Calculated properties

- GeO4Sn3 (P21): rev-vdW-DF2 calculated lowest direct bandgap 1.458 eV
- aluminium oxyfluoride (Pmmn), freestanding sheet, 2L: PBE0@PBE calculated lowest direct bandgap 8.153 eV
- β-germanium(IV) nitride(0001) (P63/m), 6.2 Å thick film: PBE0@PBE calculated lowest direct bandgap 3.146 eV
- α-cristobalite silicon dioxide(100), 10.2 Å thick film: HSE06@PBE calculated lowest direct bandgap 4.094 eV [lab value: bulk SiO2 (P42/mnm): optical gap 8.75 eV (single crystal, 290 K, optical absorption threshold)]
- cassiterite (stannic oxide), (100) face, 4.8 Å thick film: HSE06@PBE calculated lowest direct bandgap 3.429 eV [lab value: bulk SnO2 (tetragonal, P42/mnm): band gap 3.6 eV]
- α-Al2O3 (R-3c), (0001) surface, 8.7 Å film: DFT-LDA calculated lowest direct bandgap 4.953 eV [lab value: bulk Al2O3 (α (sapphire), R-3c): band gap 8.8 eV]
- Al2AsSb (R3m): HSE06@PBE calculated lowest direct bandgap 0.958 eV
- AlGaO3 (R3c): LAK calculated lowest direct bandgap 5.093 eV [lab value: AlGaO3 (alloy, R-3c): band gap 6.45 eV (film, XPS energy-loss onset)]
- Ga2AlP3 (Imm2), (100) surface, 7.7 Å film: HSE06@PBE calculated lowest direct bandgap 2.255 eV
- Hg2Mg3S4Se(11-20) (R3m), 4.1 Å thick film: DFT (PBEsol) calculated lowest direct bandgap 2.062 eV
- CaLiAs (P-62m): HSE06@PBE calculated lowest direct bandgap 2.165 eV
- cubic potassium tetrahydroborate(110) (F-43m), 9.4 Å thick film: DFT-LDA calculated lowest direct bandgap 5.332 eV
- AlAs3In2(100) (I-4m2), 8.4 Å thick film: DFT (PBEsol) calculated lowest direct bandgap 1.059 eV
- 2H-tin(IV) sulfide (P-3m1), freestanding sheet, 4L: DFT-LDA calculated lowest direct bandgap 1.515 eV [lab value: bulk SnS2 (P-3m1): smallest direct gap 2.88 eV (optical measurement)]
- Ga3Al2P3As2 (Imm2), (100) surface, 3.9 Å film: DFT (PBE) calculated lowest direct bandgap 1.927 eV
- Hg5SSe2Te2 (R3m), (11-20) surface, 8.8 Å film: r2SCAN meta-GGA calculated lowest direct bandgap 0.866 eV